Calculated properties

Crystal; Symmetry; Case; Functional; Remark; Result; experiment
PtSnO₄; Cmmm; (100) plane strained biaxially by -1.5%; SevenNet-l3i5 (machine-learned potential); -; volume per atom 12 Å^3/atom; -
Sn₃In₃Cu₄; P3m1; -; MACE-MPA-0 (machine-learned potential); -; formation energy 0.0 eV atom⁻¹; -
Ni₂RhCr; F222; (001) plane strained biaxially by -1.2%; r²SCAN; doubtful; volume per atom 12 Å^3/atom; -
MnScCsI₆; P312; (0001) plane strained biaxially by -3%; PBEsol+SOC; -; magnetic moment 0.6 μB/atom; -
Au2CuSn; Fm-3m; at 6 GPa; r²SCAN; -; "lattice constant a 6.465 Å; density ρ 14.16 g cm⁻³; average nearest-neighbor distance ⟨dNN⟩ 2.800 Å; shortest center-to-vertex distance in the Cu coordination polyhedron 2.800 Å; maximum first-shell Cu–neighbour separation r_max 2.800 Å; relative volume variation -4.780 %"; -
In2B4PSb5; P3m1; +0.75% biaxial strain in the (0001) plane; HSE; -; D(E) averaged from about 0.4 eV below to about 0.4 eV above EF 0.266 states/eV per atom; -
C₆H₆N₄O₂; P-1; 6 GPa; PET-OMat-S+D3(BJ) (machine-learned potential); -; volume per atom 8 Å^3/atom; C6H6N4O2 (P-1) at ambient pressure: volume = 9.31 Å³/atom (153 K, diffraction)
Al₃Pd₅; Cmmm; -; HSE; -; calculated band gap Eg 0.0 eV; -
Fe₂Y₄Cd₃; P2/m; nonmagnetic calculation; SCAN+rVV10; -; D(E) averaged from about 0.4 eV below to about 0.4 eV above EF 0.854 states/eV per atom; -
Ni₄CaSrF₁₂; C2/m; (001) plane strained biaxially by -1%; HSE; -; magnetic moment 0.4 μB/atom; -
Cu₂BeGeS₄; I-4; (001) plane strained biaxially by -1%; HSE12s; -; calculated band gap Eg 2.6 eV; -
Ta5W4; P-3m1; -; PET-OMat-S (machine-learned potential); -; volume per atom 17 Å^3/atom; -
CoCdCsH₆; P312; 6 GPa; HSE; doubtful; CBM effective mass 1.07 mₑ; -
HgK₂Cs₂Sb₂; R-3m; -; r²SCAN; -; calculated band gap Eg 1.1 eV; -
Rh₂CoFe₅; P4₂/mmc; -; GGA-PBEsol; -; calculated band gap Eg 0.0 eV; -
PtCo₂W; I-4m2; FM ordering; RPA@PBEsol; doubtful: it includes the strain energy of another functional's geometry; formation energy -0.1 eV atom⁻¹; -